Simulation summary

SrZnO2 in P3_121, no. 152 by HSE06 → calculated E_gap 3.86 eV; vs experimental value: SrZnO2 (Pnma): band gap 3.95 eV (nanostructure, optical absorption edge)
Ta2TiW3 in Cmmm, no. 65 by r2SCAN → crystal density 16.09 g/cm3, average distance from each atom to its closest neighbor 2.762 Å, unit-cell parameter a 3.206 Å, length of lattice vector b 4.564 Å, length of lattice vector c 13.56 Å, average Ti-site bond length (8 nearest neighbors) 2.763 Å
V2Ag3Zn in P4/mmm, no. 123, constrained to the V2Pt3Zn lattice by r2SCAN → N(E) within ~0.2 eV of E_F 0.865 states/eV per atom, directionally averaged bare plasma frequency 5.486 eV, ω_p (basal plane) 6.162 eV, Drude plasma energy ħω_p along the c axis 3.789 eV, mean ρ_0 × λ over crystal directions 8.057 10⁻¹⁶ Ω m², ρλ perpendicular to the c-axis 6.201 10⁻¹⁶ Ω m²
Ag2AuSbTe4 in I-42m, no. 121 by PET-OMAD-S (machine-learned potential) → heat of formation 0.07 eV per atom
Mg4Zn2GeO8 in I4/mmm, no. 139 by MACE-MPA-0 (machine-learned potential) → G_Hill 78.84 GPa, aggregate Young's modulus Y (VRH) 198.1 GPa, max. Γ phonon freq. (computed cell) 557.8 cm^-1, formation energy referenced to the Fm-3m phases of Mg6GeO8 and Zn6GeO8 -7.265 meV/atom, VRH Poisson's ratio 0.257, aggregate compressional wave velocity V_P 7.272 km s⁻¹
Pd4ZnCuAl2 in Cmmm by HSEsol → minimum optical phonon frequency ω_min at the Γ point (imaginary modes negative) 34.09 cm^-1
TiAuZn in P4mm, no. 99 by PET-OMat-S (machine-learned potential) (remark: without LO-TO splitting) → top zone-centre optical mode 227 cm^-1
BaSrMnWO6 in F-43m, no. 216 by TASK → largest single-site spin moment (m_max) 4.509 μ_B
cubic perovskite BaZrO3, uniaxial strain ∥ [001]: -1% by PBEsol → mean atomic volume 14.5 Å³/atom; vs experimental value: unstrained BaZrO3 (Pm-3m): volume 14.73 Å³/atom (diffraction)
L21 TiRu2Ge, [110]–[001] shear strain: +3.6% by PBEsol → calculated E_gap 0.00 eV
RbSbTe2 in R3m, no. 160 by PET-OMat-S (machine-learned potential) → mean atomic volume 38.6 Å³/atom
SrFe2O6 in P-31m, no. 162 by PBEsol0 (remark: not the ground state) → mean atomic volume 11.9 Å³/atom
Pd4Cu in I4/mmm, no. 139 by MACE-MPA-0 (machine-learned potential) → heat of formation -0.06 eV per atom
AgAl3 in Pmmm, no. 47 by HSE06 (remark: doubtful) → avg. Fermi velocity v_F 11.96 10⁵ m/s
Ca3Sn2PbTe6 in C2/m, no. 12 by TASK → calculated E_gap 1.03 eV
YZrSb in P4/nmm, no. 129 by PBEsol → C33 169.3 GPa, C44 46.99 GPa, directionally averaged bare plasma frequency 3.403 eV, ω_p (basal plane) 3.897 eV, Drude plasma energy ħω_p along the c axis 2.086 eV, mean ρ_0 × λ over crystal directions 14.48 10⁻¹⁶ Ω m²
SnPb3S8 in R-3, no. 148 by OFR2 (remark: doubtful: the cell and its end members may not have kept one structure) → formation energy referenced to the Pa-3 phases of PbS2 and SnS2 -0.856 meV/atom
Lu2NbPO8 in P-42m by MACE-MPA-0+D3(BJ) (machine-learned potential) → bulk modulus 176 GPa
α-quartz SiO2 in P3221, +1.5% uniaxial strain along [0001] by r2SCAN → strain averaged over the two transverse directions -0.154 %
Sn2Ge2S3Se in Cm, no. 8 by PBEsol (remark: without LO-TO splitting) → top zone-centre optical mode 228 cm^-1
RbCdP in P63/mmc by PET-OMat-S (machine-learned potential) → G_Hill 18.34 GPa, aggregate Young's modulus Y (VRH) 44.90 GPa, C11 77.29 GPa, C12 24.20 GPa, C13 7.49 GPa, C33 35.28 GPa
NbMoCuAl5 in Pmm2, no. 25 by HSE06 (remark: doubtful: it includes the strain energy of another functional's geometry) → heat of formation -0.37 eV per atom
HgSn4SeTe4 in I4mm, no. 107, constrained to the PbSn4SeTe4 lattice by HISS (remark: doubtful) → N(E) within ~0.2 eV of E_F 0.196 states/eV per atom
KAlSi in P6_3/mmc, no. 194 by PET-OMat-S+D3(BJ) (machine-learned potential) → bulk modulus 33 GPa